## Ge2Pb3Sn [I-4m2], (001) plane strained biaxially by -0.75%
DFT (r2SCAN) results
a-axis length: 4.491 Å
lattice parameter c: 20.10 Å
ρ: 7.256 g/cm^3
mean nearest-neighbour distance: 2.762 Å
minimum first-shell coordination distance d_min of Ge: 2.700 Å
distance from germanium to the furthest atom in its first coordination sphere: 2.754 Å

## Cu2ZnGeTe4 [I-4], at 4.5 GPa
DFT (r2SCAN) results
a-axis length: 5.884 Å
lattice parameter c: 11.71 Å
ρ: 6.352 g/cm^3
mean nearest-neighbour distance: 2.519 Å
minimum first-shell coordination distance d_min of Cu: 2.494 Å
distance from copper to the furthest atom in its first coordination sphere: 2.516 Å
experimental value: Cu2ZnGeTe4 (stannite, I-42m) at ambient pressure: density = 6.067 g/cm³ (300 K, X-ray)

## CTe2 [P42/mnm], at 8 GPa
r2SCAN+D3(BJ) results
a-axis length: 6.416 Å
lattice parameter c: 3.335 Å
ρ: 6.464 g/cm^3
mean nearest-neighbour distance: 1.923 Å
minimum first-shell coordination distance d_min of C: 1.923 Å
distance from carbon to the furthest atom in its first coordination sphere: 1.923 Å

## ordered CdSe0.6Te0.4 [C2/m], at 1.5 GPa
DFT (r2SCAN) results
a-axis length: 13.67 Å
b-axis length: 4.099 Å
lattice parameter c: 10.13 Å
ρ: 7.104 g/cm^3
mean nearest-neighbour distance: 2.819 Å
⟨dNN⟩ (Cd site, 6-fold coordination): 2.913 Å

## Ge6SiSn7 [R3m]
DFT (r2SCAN) results
a-axis length: 4.322 Å
lattice parameter c: 74.28 Å
ρ: 5.367 g/cm^3
mean nearest-neighbour distance: 2.575 Å

## 3R-TaSe2 [R3m], at 8 GPa
r2SCAN+D3(BJ) results
a-axis length: 3.363 Å
lattice parameter c: 17.94 Å
ρ: 9.608 g/cm^3
mean nearest-neighbour distance: 2.555 Å
minimum first-shell coordination distance d_min of Ta: 2.553 Å
distance from tantalum to the furthest atom in its first coordination sphere: 2.559 Å
experimental value: TaSe2 (3R, R3m) at ambient pressure: a = 3.437 Å, density = 8.6 g/cm³

## N2TiZn [I-42d]
DFT-PBEsol results
a-axis length: 4.553 Å
lattice parameter c: 9.106 Å
ρ: 4.971 g/cm^3
mean nearest-neighbour distance: 1.944 Å

## C16H4F6P2Se2 [P-1], at 3 GPa
HSE06+D3 results
a-axis length: 3.665 Å
b-axis length: 5.904 Å
lattice parameter c: 15.81 Å
ρ: 2.607 g/cm^3
mean nearest-neighbour distance: 1.343 Å
minimum first-shell coordination distance d_min of C: 1.077 Å

## KTe6U2 [Immm], uniaxially strained by +0.75% along [001]
DFT-PBEsol results
a-axis length: 4.146 Å
b-axis length: 6.044 Å
lattice parameter c: 23.34 Å
ρ: 7.273 g/cm^3
mean nearest-neighbour distance: 3.097 Å
minimum first-shell coordination distance d_min of K: 3.584 Å

## BaCuZn2 [Cmcm]
DFT (r2SCAN) results
a-axis length: 4.120 Å
b-axis length: 11.76 Å
lattice parameter c: 7.506 Å
ρ: 6.058 g/cm^3
mean nearest-neighbour distance: 2.677 Å
minimum first-shell coordination distance d_min of Ba: 3.160 Å

## Cu4Pt5Rh [P4/mmm]
DFT (r2SCAN) results
a-axis length: 2.741 Å
lattice parameter c: 18.22 Å
ρ: 16.17 g/cm^3
mean nearest-neighbour distance: 2.651 Å

## Cd3SeSnTe3 [Amm2]
hybrid DFT (HSE06) results
a-axis length: 4.528 Å
b-axis length: 10.50 Å
lattice parameter c: 11.09 Å
ρ: 5.781 g/cm^3
mean nearest-neighbour distance: 2.812 Å
minimum first-shell coordination distance d_min of Cd: 2.695 Å

## BiSbSc2Se6 [Cm]
r2SCAN+D3(BJ) results
a-axis length: 19.22 Å
b-axis length: 3.956 Å
lattice parameter c: 6.854 Å
ρ: 5.742 g/cm^3
mean nearest-neighbour distance: 2.710 Å
β (conventional cell): 96.86 °

## ordered Ta0.5Nb0.5O2 [Pmn21]
DFT (r2SCAN) results
a-axis length: 2.905 Å
b-axis length: 9.899 Å
lattice parameter c: 4.933 Å
ρ: 7.909 g/cm^3
mean nearest-neighbour distance: 1.991 Å

## O12Rh2Y5 [C2/m]
DFT (r2SCAN) results
a-axis length: 12.28 Å
b-axis length: 5.869 Å
lattice parameter c: 7.221 Å
ρ: 5.629 g/cm^3
mean nearest-neighbour distance: 2.114 Å
β (conventional cell): 107.2 °

## KMnF3 [I4/mcm]
DFT-PBEsol results
remark: not the ground state
a-axis length: 5.867 Å
lattice parameter c: 8.417 Å
ρ: 3.463 g/cm^3
mean nearest-neighbour distance: 2.228 Å
minimum first-shell coordination distance d_min of F: 2.098 Å
distance from fluorine to the furthest atom in its first coordination sphere: 2.104 Å
experimental value: a = 5.885, c = 8.376 Å (tetragonal, below Tc1, 95 K); KMnF3 (perovskite, Pm-3m): density = 3.42 g/cm³

## C10H8BrN3O2 [P21/m]
r2SCAN+D3(BJ) results
a-axis length: 6.920 Å
b-axis length: 6.730 Å
lattice parameter c: 11.36 Å
ρ: 1.842 g/cm^3
mean nearest-neighbour distance: 1.202 Å
β (conventional cell): 106.0 °

## FLaS [P4/nmm], (001) plane strained biaxially by +1%
DFT-PBEsol results
a-axis length: 4.045 Å
lattice parameter c: 6.831 Å
ρ: 5.645 g/cm^3
mean nearest-neighbour distance: 2.668 Å
minimum first-shell coordination distance d_min of La: 2.562 Å
distance from lanthanum to the furthest atom in its first coordination sphere: 2.562 Å
experimental value: unstrained FLaS (PbFCl type, P4/nmm): a = 4.04 Å (X-ray powder diffraction); unstrained FLaS (tetragonal PbFCl type, P4/nmm): density = 5.54 g/cm³ (X-ray density)

## Pb3S5Zn2 [R3m]
r2SCAN+rVV10 results
a-axis length: 3.974 Å
lattice parameter c: 53.01 Å
ρ: 6.272 g/cm^3
mean nearest-neighbour distance: 2.513 Å

## AlInO7Zn4 [P63/mmc], uniaxially strained by -0.8% along [1-100]
DFT (r2SCAN) results
a-axis length: 3.234 Å
lattice parameter c: 32.88 Å
ρ: 5.715 g/cm^3
mean nearest-neighbour distance: 1.954 Å
minimum first-shell coordination distance d_min of Zn: 1.961 Å
distance from zinc to the furthest atom in its first coordination sphere: 1.984 Å
experimental value: unstrained AlInO7Zn4 ((1,4)-type, P63/mmc): a = 3.277, c = 32.72 Å

## SrVO2H [P4/mmm]
hybrid DFT (HSE06) results
a-axis length: 3.935 Å
lattice parameter c: 3.666 Å
ρ: 5.018 g/cm^3
mean nearest-neighbour distance: 2.058 Å
experimental value: a = 3.929, c = 3.657 Å

## AgAsI6Li2 [R-3]
hybrid DFT (HSE06) results
a-axis length: 7.290 Å
lattice parameter c: 20.95 Å
ρ: 4.951 g/cm^3
mean nearest-neighbour distance: 2.905 Å
minimum first-shell coordination distance d_min of I: 2.866 Å
distance from iodine to the furthest atom in its first coordination sphere: 3.062 Å

## Ba2O6YZr [C2/m], (010) plane strained biaxially by +0.75%
DFT (r2SCAN) results
a-axis length: 10.60 Å
b-axis length: 6.034 Å
lattice parameter c: 6.155 Å
ρ: 5.699 g/cm^3
mean nearest-neighbour distance: 2.247 Å
minimum first-shell coordination distance d_min of Zr: 2.099 Å

## ordered Ge1.5Si1.5C [Pm], (001) plane strained biaxially by +1.5%
DFT (r2SCAN) results
a-axis length: 6.037 Å
b-axis length: 3.567 Å
lattice parameter c: 6.141 Å
ρ: 4.096 g/cm^3
mean nearest-neighbour distance: 2.001 Å
minimum first-shell coordination distance d_min of C: 1.579 Å